## monoclinic WMo3S5Se3 (space group #6), Cl_Se center (next to 3 Mo), on 1 of 6 sublattice sites
PBE+D3(BJ) results
lattice parameter a: 5.526 angstrom
b lattice parameter: 3.192 angstrom
cell length c: 12.36 angstrom
mean dopant–neighbour distance over the 3 closest atoms: 2.526 angstrom
relative variation of the volume per atom: -0.508 %

## cubic Si7C (space group #215), Li_Si center (next to 1 C), on 1 of 28 sublattice sites
r²SCAN results
lattice parameter a: 5.161 angstrom
average distance from the dopant site to its nearest neighbor: 2.025 angstrom
relative variation of the volume per atom: -0.602 %

## rhombohedral barium hexafluorostannate (space group #148)
PBE results
lattice parameter a: 7.616 angstrom
cell length c: 7.525 angstrom
density ρ: 4.876 g/cm³
average nearest-neighbor distance: 2.102 angstrom
closest atom–atom distance: 1.995 angstrom
experimental value: a = 7.428, c = 7.418 Å (KOsF6 type)

## monoclinic ordered WSe0.25Te1.75 (space group #6), Cr_W center (site 3 of 4), with 12.5% chromium
rVV10 results
remark: doubtful
lattice parameter a: 6.166 angstrom
b lattice parameter: 3.560 angstrom
cell length c: 14.10 angstrom
mean dopant–neighbour distance over the 6 closest atoms: 2.665 angstrom
relative variation of the volume per atom: -0.808 %

## monoclinic ZrMo3Te8 (space group #6)
r²SCAN+D3(BJ) results
lattice parameter a: 6.556 angstrom
b lattice parameter: 3.530 angstrom
cell length c: 13.51 angstrom

## HfTaSe2Te2 (space group Pm), S substituting for Se (next to 2 Hf and 1 Ta), 1 in 8
PBE+D3(BJ) results
lattice parameter a: 6.317 angstrom
b lattice parameter: 3.642 angstrom
cell length c: 6.347 angstrom
mean dopant–neighbour distance over the 3 closest atoms: 2.507 angstrom
relative variation of the volume per atom: -0.553 %

## orthorhombic TiTaAl6 (space group #65), Sn_Al center (site 3 of 3), on 1 of 24 sublattice sites
r²SCAN results
lattice parameter a: 5.444 angstrom
b lattice parameter: 8.583 angstrom
cell length c: 5.430 angstrom
mean dopant–neighbour distance over the 12 closest atoms: 2.877 angstrom
relative variation of the volume per atom: 1.441 %

## hexagonal TaWSe2Te2 (space group #187), Al_W center, on 1 of 4 sublattice sites
rev-vdW-DF2 results
lattice parameter a: 3.489 angstrom
cell length c: 13.47 angstrom
mean dopant–neighbour distance over the 6 closest atoms: 2.741 angstrom
relative variation of the volume per atom: 0.997 %

## hexagonal IrAl3 (space group #194)
PBE results
lattice parameter a: 4.298 angstrom
cell length c: 7.798 angstrom
density ρ: 7.271 g/cm³
average nearest-neighbor distance: 2.524 angstrom
closest atom–atom distance: 2.482 angstrom
experimental value: c = 7.756 Å (Na3As type)

## rhombohedral scandium chloride (space group #148)
r²SCAN+D3(BJ) results
lattice parameter a: 6.350 angstrom
cell length c: 17.55 angstrom
density ρ: 2.460 g/cm³
average nearest-neighbor distance: 2.489 angstrom
average interlayer spacing: 5.851 angstrom
experimental value: a = 6.384, c = 17.78 Å (BiI3 type), density 2.38 g/cm³

## wurtzite boron nitride
PBE results
lattice parameter a: 2.554 angstrom
cell length c: 4.224 angstrom
experimental value: a = 2.55 Å (wurtzite, 300 K)

## trigonal Ag9Au5 (space group #156)
PBEsol results
lattice parameter a: 2.878 angstrom
cell length c: 32.80 angstrom

## trigonal ordered WS1.75Te0.25 (space group #156), Cl_S center (site 2 of 7), on 1 of 21 sublattice sites
PBE+D3(BJ) results
lattice parameter a: 3.194 angstrom
cell length c: 24.71 angstrom
mean dopant–neighbour distance over the 3 closest atoms: 2.536 angstrom
relative variation of the volume per atom: 0.382 %

## rutile nickel fluoride
PBEsol results
lattice parameter a: 4.629 angstrom
cell length c: 3.039 angstrom
experimental value: a = 4.651, c = 3.084 Å (tetragonal)

## trigonal ordered In0.75Ga0.25Se (space group #156), Cl_Se center (site 1 of 4), on 1 of 16 sublattice sites
PBE+D3(BJ) results
lattice parameter a: 3.965 angstrom
cell length c: 16.66 angstrom
mean dopant–neighbour distance over the 3 closest atoms: 2.741 angstrom
relative variation of the volume per atom: -0.094 %

## tetragonal YCo2Ge2 (space group #139)
PBEsol results
lattice parameter a: 3.903 angstrom
cell length c: 10.01 angstrom
experimental value: a = 3.97, c = 10.06 Å (ThCr2Si2-type tetragonal, 300 K, powder x-ray diffraction)